{"compound": "Mg2Hg3S4Se", "space_group": "Imm2", "method": "MACE-MPA-0 (machine-learned potential)", "average volume per atom [Å^3/atom]": 26}
{"compound": "iron cobalt silicide FeCoSi", "space_group": "Pnma, no. 62", "system": "(010) biaxial strain, ε = +1.2%", "method": "MACE-MPA-0 (machine-learned potential)", "average volume per atom [Å^3/atom]": 11}
{"compound": "zirconium tantalum gallium carbide ZrTaGaC", "space_group": "P-6m2, no. 187", "method": "PET-OMat-S (machine-learned potential)", "average volume per atom [Å^3/atom]": 16}
{"compound": "Cs2UO2Br4", "space_group": "C2/m, no. 12", "method": "BEEF-vdW", "average volume per atom [Å^3/atom]": 36, "observed": "Cs2UO2Br4 (P21/c): volume 33.03 Å³/atom (100 K, diffraction)"}
{"compound": "nickel silver tin antimonide Ni3AgSn2Sb", "space_group": "Cm, no. 8", "system": "(100) biaxial strain, ε = +3%", "method": "HSE06", "average volume per atom [Å^3/atom]": 18}
{"compound": "ordered Ga0.25Al0.75P0.75As0.25", "space_group": "R3m, no. 160", "method": "GFN1-xTB (tight binding)", "average volume per atom [Å^3/atom]": 22}
{"compound": "intermetallic Mg4GaPb5", "space_group": "P4/mmm, no. 123", "method": "r2SCAN", "average volume per atom [Å^3/atom]": 26}
{"compound": "C10H2F4O2S", "space_group": "P-1, no. 2", "system": "under 1 GPa pressure", "method": "r2SCAN+D3(BJ)", "average volume per atom [Å^3/atom]": 11, "observed": "C10H2F4O2S (P-1) at ambient pressure: volume 11.88 Å³/atom (120 K, diffraction)"}
{"compound": "uranium silver silicide UAg2Si2", "space_group": "I4/mmm, no. 139", "method": "optB88-vdW", "average volume per atom [Å^3/atom]": 19}
{"compound": "barium bismuth oxide Ba2Bi2O5", "space_group": "P21/c, no. 14", "method": "r2SCAN", "average volume per atom [Å^3/atom]": 19}
{"compound": "Al6Ge5", "space_group": "R-3c", "method": "r2SCAN", "average volume per atom [Å^3/atom]": 20}
{"compound": "C8H6O4", "space_group": "P-1, no. 2", "system": "under 2 GPa pressure", "method": "HSE06+D3(BJ)", "average volume per atom [Å^3/atom]": 9, "observed": "C8H6O4 (P-1) at ambient pressure: volume 9.85 Å³/atom (298 K, diffraction)"}
{"compound": "scandium tantalum oxide ScTaO4", "space_group": "Cmmm, no. 65", "system": "ε_[010] = -2%, uniaxial", "method": "SevenNet-0 (machine-learned potential)", "average volume per atom [Å^3/atom]": 12}
{"compound": "magnesium beryllium zinc selenide MgBeZn2Se4", "space_group": "I-42m, no. 121", "method": "HSE06", "average volume per atom [Å^3/atom]": 22}
{"compound": "intermetallic Ti3V3MoFe", "space_group": "R-3, no. 148", "method": "MACE-MPA-0 (machine-learned potential)", "remark": "doubtful: it relaxed to a cell whose proportions differ from the given one's by over 8%", "average volume per atom [Å^3/atom]": 14}
{"compound": "BaLaTi2N5", "space_group": "P4/mmm", "method": "vdW-DF3-opt2", "average volume per atom [Å^3/atom]": 14}